Calculations on InCdRbI4Br2 (C2) with PET-MAD-S 1.6 (machine-learned potential) yield a volume of 42.4 Å³/atom.

Calculations on WSSe (P3m1) ((0001) in-plane biaxial strain of +0.75%) with rev-vdW-DF2 yield a volume of 19.5 Å³/atom.

With DFT-r2SCAN, we obtain for B11 AuTi (P4/nmm) ((110) in-plane biaxial strain of +1.5%) a volume of 17.2 Å³/atom. When unstrained AuTi (Pm-3m) is measured, the volume is 17.23 Å³/atom (diffraction).

With DFT-r2SCAN, we obtain for BiSc2S (R-3m) a volume of 21.9 Å³/atom.